Simulation summary

According to OFR2, C₂₀H₂₀AsF₆O₄S₁₂ [No. 2] has a near-Fermi-level density of states (DOS, window half-width ≈ 0.4 eV) of 0.073 states/eV per atom. According to LDA, Co1 Ni2 Rh1 Ru2 [No. 8] (pressurized to 16 GPa) has a near-Fermi-level density of states (DOS, window half-width ≈ 0.4 eV) of 1.420 states/eV per atom, a spin polarisation in the vicinity of the Fermi level of -4.43 % and a highest spin magnetic moment among all atomic sites of 0.862 Bohr magnetons. Experiment gives Sr2FeWO6 (P21/c) an ordered moment of 3.86 μB (for Fe, 10 K, neutron powder diffraction). According to PBEsol, Sr₂FeWO₆ (strontium iron tungstate) [No. 225] (FM state) (remark: doubtful) has a near-Fermi-level density of states (DOS, window half-width ≈ 0.4 eV) of 0.415 states/eV per atom, a spin polarisation in the vicinity of the Fermi level of -20.40 % and a highest spin magnetic moment among all atomic sites of 1.634 Bohr magnetons. At the BEEF-vdW level, Al1 S1 Te1 [No. 14] ([010]–[001] shear strain: +4.5%) shows a near-Fermi-level density of states (DOS, window half-width ≈ 0.4 eV) of 0.210 states/eV per atom. At the r²SCAN level, Cr6AgSe8 [R-3] shows a near-Fermi-level density of states (DOS, window half-width ≈ 0.4 eV) of 0.566 states/eV per atom. According to HISS, Cl5 Cs1 F1 Tc1 Tl1 [No. 44] (remark: doubtful: the run may have ended in a false, metastable or unconverged electronic or spin state) has a near-Fermi-level density of states (DOS, window half-width ≈ 0.4 eV) of 0.304 states/eV per atom. According to PBEsol, C2 Ga1 Mo3 [No. 194] (in the Cr₃GaC₂ lattice) has a near-Fermi-level density of states (DOS, window half-width ≈ 0.4 eV) of 0.575 states/eV per atom, a Hill shear modulus of 190.2 GPa, a VRH-averaged elastic modulus E of 510.5 GPa, an elastic stiffness c11 of 717.9 GPa, an elastic stiffness c12 of 402.6 GPa and an elastic stiffness c13 of 478.4 GPa. According to optB88-vdW, RaSrCaFeS6 [F-43m] (spins ferromagnetic) has a near-Fermi-level density of states (DOS, window half-width ≈ 0.4 eV) of 0.820 states/eV per atom, a spin polarisation in the vicinity of the Fermi level of -37.18 % and a highest spin magnetic moment among all atomic sites of 1.900 Bohr magnetons. At the SCAN+rVV10 level, As1 Ga1 N1 Sb1 [No. 25] (remark: doubtful) shows a near-Fermi-level density of states (DOS, window half-width ≈ 0.4 eV) of 0.289 states/eV per atom. According to SCAN, Al2 In4 N3 Sb3 [No. 156] (pressurized to 0.5 GPa) has a near-Fermi-level density of states (DOS, window half-width ≈ 0.4 eV) of 0.339 states/eV per atom. According to PBEsol, Ge5 Si1 Ti6 [No. 5] has a near-Fermi-level density of states (DOS, window half-width ≈ 0.4 eV) of 0.505 states/eV per atom. According to PBEsol, UFe2Ge2 [I4/mmm] (remark: doubtful) has a near-Fermi-level density of states (DOS, window half-width ≈ 0.4 eV) of 1.602 states/eV per atom, a spin polarisation in the vicinity of the Fermi level of 42.42 % and a highest spin magnetic moment among all atomic sites of 1.351 Bohr magnetons.